At the PBEsol level, Nb36Ga17C18As in P-6m2 shows a ΔHf of -0.61 eV atom⁻¹.
At the r2SCAN level, the (100) surface of Al12Pb in I4/mmm shows an E_surf of 0.80 J m-2.
At the r2SCAN level, Ca2PtO4 in Pbam shows a theoretical direct band gap of 1.76 eV.
According to r2SCAN+rVV10, SrGdBi in I4/mmm has a largest atomic magnetic moment of 7.66 μ_B, a saturation magnetic polarisation Js of 0.93 T, an absolute value of the spin polarization at EF of 39 % and a lowest energy among non-FM spin configurations, referenced to FM of 8 meV per magnetic atom.
At the the study of adsorption in HSE06 (starting from r2SCAN's structures) level, a (10-11)-oriented surface of Pd3S2 in R32 shows an energy of hydrogen adsorption with the Heyd–Scuseria–Ernzerhof (HSE06) functional of -0.22 eV, an energy of sulfur adsorption with the Heyd–Scuseria–Ernzerhof (HSE06) functional of 0.224 eV and an E_ads(H) − E_ads(S) (HSE06) of -0.44 eV.
At the HSE06 level, ordered Hg0.5Zn0.5S in R3m shows a theoretical band gap Eg of 1.39 eV.
According to PBEsol, Ti2NbC2 in C2/c has a theoretical density of 5.77 g/cm3, a signed distance to the hull of all other phases (positive above) of 48 meV per atom and a density of states at the Fermi energy of 0.48 per eV per atom.
According to HSE06, KInSe2 in I-42d has a theoretical direct band gap of 2.21 eV and a theoretical band-gap energy (incl. SOC) of 2.18 eV. In the lab, KInSe2 (C2/c) shows an optical gap of 2.71 eV (at an unstated temperature, from a Tauc plot of absorption, on a film).
According to r2SCAN+rVV10, against HSE06's band edges, the As_{Se} defect in CsScSe2 in R-3m has a deepest defect energy level (above the VBM or below the CBM, whichever is closer) of 0.76 eV and a dopant acceptor ionisation energy from the valence-band edge of 0.76 eV.
According to the study of doping limits (r2SCAN, against HSE06's band edges), chalcopyrite MgSnP2 has an EC − EF at the n-type doping limit of 0.178 eV and a p-type dopability limit above the valence band edge of 0.65 eV.
According to r2SCAN+rVV10, the V_{Te}^0 defect in AgIn2AsTe2 in I-4m2 has a change in total supercell magnetisation on introducing a vacancy of 0.00 μ_B.
At the r2SCAN+rVV10 level, KGe3As3 in Pbam shows a net spin moment of 0.00 μB/atom.